At the DFT (r2SCAN) level, rutile-type zirconia shows a cell volume per atom of 12.9 A^3/atom. As measured, ZrO2 (P21/c) has a volume of 11.88 Å³/atom (diffraction).
According to PBE+D3(BJ), InAlSe3 (space group No. 8) (on the lattice of InAlS3) has an average nearest-neighbor distance ⟨d_NN⟩ of 2.515 angstrom and a first-shell ⟨d⟩ at the Se site of 2.517 angstrom.
According to DFT-PBEsol, PbTi2HfS6 (space group No. 123) has a theoretical energy band gap of 0.00 eV.
At the DFT-PBEsol level, CaPb2AsBi (space group No. 156) shows an E_form of -0.26 eV/atom.
At the DFT-PBEsol level, Mg2ZnN2 (space group No. 139) shows a bulk modulus K of 118 GPa.
At the DFT (r2SCAN) level, NbN (space group Fm-3m) (at 1.5 GPa) shows a cell volume per atom of 11.0 A^3/atom. When NbN (Fm-3m) at ambient pressure is measured, the volume is 10.50 Å³/atom (diffraction).
According to hybrid DFT (HSE06), a sheet of GeSe has a CBM depth below vacuum of 3.26 eV.
At the SCAN level, CdZnO2 (space group No. 156) (-1% biaxial strain in the (0001) plane) shows a cell volume per atom of 13.8 A^3/atom.